Computed values

| Compound | Symmetry | System | experimental value | Functional | Result |
|---|---|---|---|---|---|
| FeCoPtNi intermetallic | Pmmm | - | - | PET-OMat-S (machine-learned potential) | shear modulus (Hill average) 96.45 GPa; Young's modulus (Hill average) 245.1 GPa |
| 4H-SnSe2 | P63mc | - | SnSe2 (P-3m1): band gap = 1.2 eV (300 K, optical absorption) | GW (G₀W₀@LDA) | calculated band gap 0.46 eV |
| aluminum arsenide AlAs | - | -1% axial strain in the [111] direction | - | GFN1-xTB (tight binding) | energy relative to the unstrained cell 0.634 meV/atom; uniaxial stress, positive in tension -0.952 GPa |
| TiMoRu₃Co₃ intermetallic | P4mm | - | - | MACE-MPA-0 (machine-learned potential) | volume 13.1 Å³ per atom |
| berlinite-type GaPO₄ | - | +1.2% (0001) biaxial strain | unstrained GaPO4 (P3121): volume = 12.74 Å³/atom (293 K, diffraction) | PET-OMat-S+D3(BJ) (machine-learned potential) | volume 13.2 Å³ per atom |
| Li₂ClI | P3m1 | - | - | PBEsol | calculated smallest direct gap 3.858 eV |
| InGa₂Bi₃ intermetallic | P3m1 | - | - | PET-MAD-S 1.6 (machine-learned potential) | formation energy -0.04 eV per atom |
| MoTe2 | - | sheet | - | PBEsol | ionization energy 4.90 eV |